Calculated properties

With r2SCAN+rVV10, we obtain for CuAl3As2Se2 (P-4m2) a bulk modulus B of 76 GPa. With r²SCAN, we obtain for Sc2GeTe (R-3m) a bulk modulus B of 72 GPa. Calculations on YTiNi (P4/nmm) with GGA-PBEsol yield a bulk modulus B of 97 GPa. Calculations on YbGa2 (P63/mmc) with r²SCAN yield a bulk modulus B of 65 GPa. With r2SCAN+U, we obtain for Fe$_{2}$WO$_{6}$ (Pbcn) a bulk modulus B of 206 GPa. With r²SCAN, we obtain for Hf$_{3}$SiO$_{8}$ (P-43m) a bulk modulus B of 253 GPa. Calculations on Hf2Zn3 (Cmcm) with r²SCAN yield a bulk modulus B of 122 GPa. Calculations on Ti$_{5}$TaC$_{6}$ (C2/m) with r²SCAN yield a bulk modulus B of 276 GPa. With r2SCAN+rVV10, we obtain for CdGeO$_{3}$ (C2/c) a bulk modulus B of 116 GPa. With r²SCAN, we obtain for Li$_{6}$Hg$_{3}$In (P2$_{1}$/m) a bulk modulus B of 33 GPa. With r²SCAN, we obtain for Sc2SbP (P63/mmc) a bulk modulus B of 85 GPa. With r²SCAN, we obtain for Pt$_{3}$Ag$_{4}$ (C2/m) a bulk modulus B of 153 GPa. Calculations on La3YS6 (R-3) with r2SCAN+rVV10 yield a bulk modulus B of 64 GPa. With r²SCAN, we obtain for BaMg$_{4}$Si$_{3}$ (P4/mmm) a bulk modulus B of 55 GPa. With r²SCAN, we obtain for Ti$_{3}$VS$_{6}$ (R-3) a bulk modulus B of 69 GPa. With r2SCAN+U+rVV10, we obtain for MoBr$_{3}$ (P6$_{3}$/mcm) a bulk modulus B of 14 GPa. Calculations on SnAsSe$_{3}$ (R3m) with r2SCAN+rVV10 yield a bulk modulus B of 41 GPa. With r2SCAN+rVV10, we obtain for In2TeSe4 (I4/m) a bulk modulus B of 25 GPa. Calculations on Hf2ZrN4 (Pnma) with r2SCAN+rVV10 yield a bulk modulus B of 221 GPa. Calculations on GdNiGa$_{3}$ (I4mm) with r²SCAN yield a bulk modulus B of 99 GPa. With r2SCAN+rVV10, we obtain for CaNi$_{2}$Ge$_{2}$ (I4/mmm) a bulk modulus B of 101 GPa. With r2SCAN+rVV10, we obtain for Ba$_{2}$CuGeSi$_{2}$ (Imm2) a bulk modulus B of 58 GPa. Calculations on DyAgTl$_{2}$ (I4/mmm) with r²SCAN yield a bulk modulus B of 65 GPa. Calculations on C15 MgZn2 (Fd-3m) with r²SCAN yield a bulk modulus B of 74 GPa. When MgZn2 (P63/mmc) is measured, the bulk modulus is 60.2 GPa (single crystal, Hill average of measured single-crystal elastic constants). Calculations on ScPd$_{5}$Te (P4/mmm) with r²SCAN yield a bulk modulus B of 136 GPa. Calculations on PrZnGa$_{3}$ (I4mm) with r²SCAN yield a bulk modulus B of 79 GPa. Calculations on Ca$_{3}$Al$_{3}$SbSi$_{2}$O$_{14}$ (P321) with r²SCAN yield a bulk modulus B of 118 GPa. Calculations on TlNiAsO$_{4}$ (R-3) with r²SCAN yield a bulk modulus B of 53 GPa. With r²SCAN, we obtain for Pd8CuSb2 (Immm) a bulk modulus B of 154 GPa. Calculations on MnGa$_{3}$ (P4$_{2}$/mnm) with r²SCAN yield a bulk modulus B of 81 GPa. Calculations on Ca$_{2}$Al$_{2}$Sn$_{2}$O$_{9}$ (Pbcn) with r²SCAN yield a bulk modulus B of 133 GPa. With r2SCAN+rVV10, we obtain for AgIn$_{5}$S$_{8}$ (R-3m) a bulk modulus B of 78 GPa.